First-principles data

With HSE06@PBE, we obtain for magnesium metasilicate (MgSiO3) [C2/m, #12] a calculated energy gap of 6.3 eV. Measurements on MgSiO3 (enstatite, Pbca) find a band gap of 8.8 eV (300 K, normal-incidence specular reflectance). Calculations on the point defect Cu_Mg (site 1 of 3) in Mg5Zn2O7 [C2/m, #12] (10% Cu) with DFT (PBE) yield a cell length a of 10.04 Å, a b lattice parameter of 3.039 Å, a cell length c of 9.030 Å, an average bond length at the dopant site (6 nearest neighbors) of 2.166 Å and an atomic volume change ΔΩ/Ω0 of 0.348 %. With hybrid DFT (HSE06), we obtain for the point defect Pt_Se^0 (site 3 of 5) in a sheet of Pt3SSe5 (27-atom cell) a calculated largest Eg near the Fermi energy of 1.955 eV and a calculated E_LUMO − E_HOMO of 1.955 eV. Calculations on spinel cadmium chromium selenide with PBEsol+U yield a volume of 23 Å^3/atom. Measurements on it find a volume of 22.07 Å³/atom (diffraction).